Simulation summary

- Ti5Ge3 (space group P63/mcm), V substituting for Ti (8-fold site), 1 in 20: r2SCAN lattice parameter a 7.532 angstrom, cell parameter along the c axis 5.176 angstrom, mean dopant–neighbour distance over the 8 closest atoms 2.616 angstrom, ΔV/V (per-atom volumes) -0.808 %
- La4Ge3 (space group #220): r2SCAN lattice parameter a 9.395 angstrom [lab value: a = 9.356 Å]
- Li4CaBi2 (space group #12): PBEsol lattice parameter a 8.219 angstrom, b lattice parameter 4.752 angstrom, cell parameter along the c axis 8.579 angstrom, mass density 5.080 g/cm^3, average nearest-neighbor distance 2.870 angstrom, average distance from Ca to its 14 nearest neighbors 3.413 angstrom
- MnPtTe4 (space group #10): PBEsol lattice parameter a 5.386 angstrom, b lattice parameter 3.905 angstrom, cell parameter along the c axis 6.857 angstrom, mass density 8.756 g/cm^3, average nearest-neighbor distance 2.628 angstrom, average distance from Pt to its 6 nearest neighbors 2.683 angstrom
- Al4P2AsSb (space group I-4): r2SCAN lattice parameter a 5.702 angstrom, cell parameter along the c axis 11.35 angstrom
- AlPS2Se2 (space group #16), Si_{P} (next to 4 Se), site fraction 1/4: r2SCAN+D3(BJ) lattice parameter a 5.628 angstrom, b lattice parameter 5.936 angstrom, cell parameter along the c axis 9.703 angstrom, mean dopant–neighbour distance over the 4 closest atoms 2.273 angstrom, ΔV/V (per-atom volumes) -0.276 %
- GaAl2PSb2 (space group Cm), Si substituting for P, 1 in 6: r2SCAN lattice parameter a 13.92 angstrom, b lattice parameter 4.168 angstrom, cell parameter along the c axis 5.980 angstrom, mean dopant–neighbour distance over the 4 closest atoms 2.423 angstrom, ΔV/V (per-atom volumes) 0.560 %
- LaAgO (space group #129): r2SCAN lattice parameter a 4.041 angstrom, cell parameter along the c axis 7.856 angstrom
- Ba2ScFeO6 (space group #225): r2SCAN (remark: not the ground state) lattice parameter a 7.992 angstrom
- Mg2YPd3 (space group #123): r2SCAN lattice parameter a 3.328 angstrom, cell parameter along the c axis 9.604 angstrom
- MgNbRuAl (space group #216): r2SCAN lattice parameter a 6.280 angstrom, mass density 6.579 g/cm^3, average nearest-neighbor distance 2.719 angstrom, shortest interatomic distance 2.719 angstrom
- BaNb7O9 (space group P4/mmm), Cd substituting for Nb (site 1 of 3), 1 in 14: r2SCAN lattice parameter a 4.233 angstrom, cell parameter along the c axis 12.37 angstrom, mean dopant–neighbour distance over the 4 closest atoms 2.222 angstrom, ΔV/V (per-atom volumes) 0.896 %
- CoSn2 (space group #140), Sc_{Co}, site fraction 1/8: r2SCAN lattice parameter a 6.417 angstrom, cell parameter along the c axis 5.504 angstrom, mean dopant–neighbour distance over the 10 closest atoms 2.866 angstrom, ΔV/V (per-atom volumes) 4.851 %
- CaZn7O8 (space group #156): HSE06 lattice parameter a 6.644 angstrom, cell parameter along the c axis 5.283 angstrom
- V2W5 (space group #12): r2SCAN lattice parameter a 9.846 angstrom, b lattice parameter 3.115 angstrom, cell parameter along the c axis 6.959 angstrom, mass density 16.05 g/cm^3, average nearest-neighbor distance 2.685 angstrom, lattice angle β of the conventional cell 98.08 degrees
- RhCoNiAl3 (space group P4mm), Pt substituting for Rh, 1 in 4: PBEsol lattice parameter a 2.900 angstrom, cell parameter along the c axis 8.685 angstrom, mean dopant–neighbour distance over the 14 closest atoms 2.734 angstrom, ΔV/V (per-atom volumes) 0.691 %
- Hf6VCN6 (space group #139), F_{N} (site 1 of 3), with 16.7% fluorine: r2SCAN lattice parameter a 3.128 angstrom, cell parameter along the c axis 34.67 angstrom, mean dopant–neighbour distance over the 6 closest atoms 2.678 angstrom, ΔV/V (per-atom volumes) 6.760 %
- mullite-type Bi2Al4O9: HSE06 lattice parameter a 7.740 angstrom, b lattice parameter 8.120 angstrom, cell parameter along the c axis 5.697 angstrom [lab value: a = 7.713, b = 8.114, c = 5.691 Å (diffraction, on the paper's own axes)]
- Cd3AsI3 (space group #6): r2SCAN lattice parameter a 7.461 angstrom, b lattice parameter 4.561 angstrom, cell parameter along the c axis 7.839 angstrom
- Ti5As2S (space group #55), P_{S}, site fraction 1/4: r2SCAN lattice parameter a 6.795 angstrom, b lattice parameter 10.23 angstrom, cell parameter along the c axis 3.604 angstrom, mean dopant–neighbour distance over the 6 closest atoms 2.407 angstrom, ΔV/V (per-atom volumes) 0.070 %
- MoInF6 (space group #148), Nb_{Mo}, site fraction 1/4: HSE06 lattice parameter a 5.527 angstrom, cell parameter along the c axis 14.41 angstrom, mean dopant–neighbour distance over the 6 closest atoms 2.078 angstrom, ΔV/V (per-atom volumes) 0.974 %
- CaIn2 (space group #194), Ag_{In}, with 4.17% silver: r2SCAN lattice parameter a 4.895 angstrom, cell parameter along the c axis 7.804 angstrom, mean dopant–neighbour distance over the 10 closest atoms 3.183 angstrom, ΔV/V (per-atom volumes) -0.465 %
- NbS2F2 (space group P-1): HSE06+D3 lattice parameter a 5.332 angstrom, b lattice parameter 5.827 angstrom, cell parameter along the c axis 6.808 angstrom, mass density 3.841 g/cm^3, average nearest-neighbor distance 2.065 angstrom, average interlayer distance d 6.099 angstrom
- GdCuO3 (space group #167), Cd_{Cu}, site fraction 1/8: PBEsol lattice parameter a 5.515 angstrom, cell parameter along the c axis 12.69 angstrom, mean dopant–neighbour distance over the 6 closest atoms 2.175 angstrom, ΔV/V (per-atom volumes) 4.298 %